{"formula": "NaCdInI4", "sg": "No. 62", "xc": "r²SCAN", "shear modulus G [GPa]": 7, "Young's modulus (Y) [GPa]": 18}
{"formula": "gallium trichloride", "sg": "No. 148", "xc": "r2SCAN+rVV10", "bulk modulus K [GPa]": 22}
{"formula": "CdP2O6N2H6", "sg": "No. 147", "case": "(01-11) surface plane", "xc": "r2SCAN+D4", "surface energy per unit area [J/m^2]": 0.41}
{"formula": "Zn2SbN3", "sg": "Imm2", "xc": "the study of doping limits (r2SCAN+rVV10, against HSE06's band edges)", "lowest Fermi level attainable by p-type doping, referenced to the VBM [eV]": 0.56, "E_CBM − E_pin for n-type doping [eV]": -1.11}
{"formula": "Cs2PbW2MoO12", "sg": "C2", "xc": "r²SCAN", "ΔHf [eV per atom]": -2.11}
{"formula": "silicon carbide", "sg": "No. 62", "xc": "r²SCAN", "volume per atom [Å3/atom]": 10.6, "lab value": "SiC (R3m): volume = 10.36 Å³/atom (diffraction)"}
{"formula": "AgSc15O16(SeO3)8", "sg": "P1", "xc": "r²SCAN", "formation energy with respect to competing phases [meV per atom]": 27, "cohesive energy Ec [eV per atom]": 5.66}
{"formula": "Hf3TiO6", "sg": "No. 35", "xc": "r²SCAN", "calculated Eg [eV]": 0.00}
{"formula": "CsCuTeS7", "sg": "No. 4", "xc": "GGA-PBEsol", "bulk modulus K [GPa]": 7}
{"formula": "InGaTe2", "sg": "No. 160", "xc": "r²SCAN", "bulk modulus K [GPa]": 17}
{"formula": "LiMg4AlV4O10", "sg": "No. 2", "case": "neutral vanadium vacancy defect (Va_V), V-rich conditions", "xc": "r2SCAN+U", "energy of formation [eV]": 0.59}
{"formula": "Cs2LuF5", "sg": "No. 63", "xc": "HSE", "calculated Eg [eV]": 7.65}
{"formula": "DyHf15C16", "sg": "No. 229", "xc": "r²SCAN", "volume per atom [Å3/atom]": 12.7}
{"formula": "Mg20Sb13", "sg": "No. 147", "xc": "r2SCAN+rVV10", "volume per atom [Å3/atom]": 25.8}
{"formula": "Ni5Pt10CuZn3Al", "sg": "No. 6", "case": "(11-3) surface plane", "xc": "r²SCAN", "remark": "on the first side of (11−3), O next to Al, H to Pt", "Ea(H2O* dissociation, r2SCAN) [eV]": 0.50, "transition-state (TS) energy for H2O splitting at the r2SCAN level [eV]": -0.14}
{"formula": "LiCa2I2Cl2F", "sg": "No. 2", "case": "(001) surface plane", "xc": "r2SCAN+rVV10", "VBM depth below vacuum [eV]": 6.93}
{"formula": "Cs4Na3CaSbTe3", "sg": "No. 11", "xc": "r2SCAN+rVV10", "volumetric mass density [g/cc]": 4.14, "formation energy with respect to competing phases [meV per atom]": 29, "cohesive energy Ec [eV per atom]": 2.74}
{"formula": "Bi4Si3O11(O2)", "sg": "No. 5", "xc": "HSE", "magnetization M [μ_B/atom]": 0.00}
{"formula": "Ca4Bi2O", "sg": "No. 139", "xc": "r2SCAN+rVV10", "volumetric mass density [g/cc]": 5.40, "formation energy with respect to competing phases [meV per atom]": -65, "cohesive energy Ec [eV per atom]": 4.16}
{"formula": "osmium disilicide", "sg": "No. 12", "case": "(10-1) surface plane", "xc": "r²SCAN", "surface energy per unit area [J/m^2]": 1.93}
{"formula": "LiSc7Ta4WC9F6", "sg": "No. 8", "xc": "r²SCAN", "⟨γ⟩_Wulff [J/m^2]": 0.55, "largest {hkl} Wulff area fraction [%]": 72, "flatness of the equilibrium crystal shape": 5.75, "elongation of the Wulff shape": 1, "sphericity Ψ of the equilibrium particle shape": 0.55, "E_f of a 5 nm nanoparticle [eV per atom]": -1.694}
{"formula": "Li6LaYAs4", "sg": "No. 164", "xc": "HSE", "calculated Eg [eV]": 0.67}
{"formula": "LiIr2Te4", "sg": "No. 166", "xc": "r2SCAN+rVV10", "volumetric mass density [g/cc]": 9.19, "formation energy with respect to competing phases [meV per atom]": 103, "cohesive energy Ec [eV per atom]": 4.24, "total density of states (TDOS) at EF [per eV per atom]": 0.49}
{"formula": "Zr3Mo2Ga3B", "sg": "P63/mcm", "case": "(21-30) surface", "xc": "GGA-PBEsol", "surface energy per unit area [J/m^2]": 2.18}